Simulation summary

Experiment gives unstrained Ta2O5 (Amm2) a band gap of 4.0 eV (powder, diffuse reflectance). Calculations on ditantalum pentoxide [Cmmm, orthorhombic] (+3% uniaxial strain along [001]) with PBE yield a calculated direct band gap of 2.568 eV.

Calculations on Ni$_{5}$CuAl$_{6}$ [Cmmm, orthorhombic] with PBEsol yield a maximum distance from Cu to its first-shell neighbors of 2.520 Å.

With PBEsol, we obtain for TiNbNO$_{3}$ [P2$_{1}$, monoclinic] (remark: doubtful) an electron band mass of 1.63 m0.

Calculations on Ta3NbO10 [Pmm2] with PBE yield an E$_{f}$ of -2.74 eV/atom.